Q: What does r2SCAN+SOC give for the Pb_Sb defect in cuprostibite (dicopper antimonide) (1 in every 8 substituted) (remark: doubtful: it includes the strain energy of another functional's geometry)?
A: The substitution energy is 0.43 eV.

Q: What does DFT (PBEsol) give for the Hᵢ× defect in indium(I) chloride (Cmcm) (24-atom supercell)?
A: The total spin moment ms of the cell is 0.936 μB and the maximum site-projected spin moment is 0.126 μB.

Task: estimate the DFT-LDA result for the Mg_Si defect (site 4 of 4) in GeSi₄ (R3̄m) (4.17% Mg doping) (remark: doubtful).
Answer: total spin moment ms of the cell 0.108 μB and maximum site-projected spin moment 0.007 μB

Q: What does DFT (PBE) give for NiAs-type iron selenide?
A: The density of states N(E) averaged over approximately EF ± 0.2 eV is 1.106 states/eV per atom, the average Fermi velocity is 2.981 10⁵ m/s, the spin polarization near EF is -42.99 % and the maximum site-projected spin moment is 2.287 μB.

Q: What does DFT (PBEsol) give for niobium nitride(110) surface (I4₁md) (6.1 Å thick)?
A: The ionization potential is 3.00 eV.

Q: What does DFT (PBEsol) give for a nanosheet of GeSb₂SeTe₃ (remark: doubtful)?
A: The ionization potential is 4.96 eV.

Q: What does DFT (PBE) give for tantalum pentoxide(010) surface (Cmmm) (19.4 Å thick)?
A: The ionization potential is 5.55 eV.

Task: estimate the DFT (PBEsol) result for AlRhTh(101̄0) surface (P6̄2m) (6.1 Å thick).
Answer: work function 2.95 eV

Q: What does r2SCAN+rVV10 give for C₃Si₅ (P4̄3m)?
A: The Vickers hardness (empirical model) is 20.11 GPa, the speed of sound (longitudinal, polycrystalline) is 10.89 km s⁻¹, the polycrystalline transverse sound velocity is 6.736 km s⁻¹ and the Debye temperature (elastic) is 953.5 K.

Task: estimate the DFT (PBEsol) result for a slab cut parallel to the (110) plane of AgAl₂Co (ca. 8 Å thick, in the ordered crystal's own setting, outermost Al sites occupied by Ru).
Answer: maximum site-projected spin moment 1.615 μB

Task: estimate the PET-MAD-S 1.6 (machine-learned potential) result for As₂CaPd₂(100) surface (I4/mmm) (6.4 Å thick).
Answer: surface formation energy 0.85 J m⁻²

Task: estimate the DFT (r2SCAN) result for the Au_Ni defect in Ge₂Hf₂NiPt (P4̄m2) (1 in every 4 substituted) (remark: doubtful: it includes the strain energy of another functional's geometry).
Answer: substitution energy 1.35 eV

In experiments on Fe3Ga (Pm-3m), the volume is 12.67 Å³/atom (diffraction).
Task: estimate the DFT (PBEsol) result for L12 Fe₃Ga (Pm3̄m).
Answer: mean atomic volume 11.8 Å³ per atom

Q: What does DFT (r2SCAN) give for Hg₂K(110) surface (Imma) (4.3 Å thick)?
A: The density of states N(E) averaged over approximately EF ± 0.2 eV is 0.609 states/eV per atom.

Q: What does DFT (PBE) give for GaNi₂Sb(100) surface (Pmn2₁) (5.5 Å thick) (remark: doubtful: it includes the strain energy of another functional's geometry)?
A: The surface formation energy is 1.09 J m⁻².

Experimentally, SrSi2 (I41/amd) has a formation enthalpy of -120.9 kJ/mol (298 K, Knudsen effusion mass spectrometry and weight loss).
Task: estimate the revPBE result for cubic strontium disilicide (remark: doubtful: it includes the strain energy of another functional's geometry).
Answer: E_form -0.41 eV per atom